Simulation summary

r²SCAN gives Li3N [Pm-3m] (-1% uniaxial strain along [001]) a volume of 14 Å³ per atom. In the lab, unstrained Li3N (P6/mmm) shows a volume of 11.36 Å³/atom (diffraction).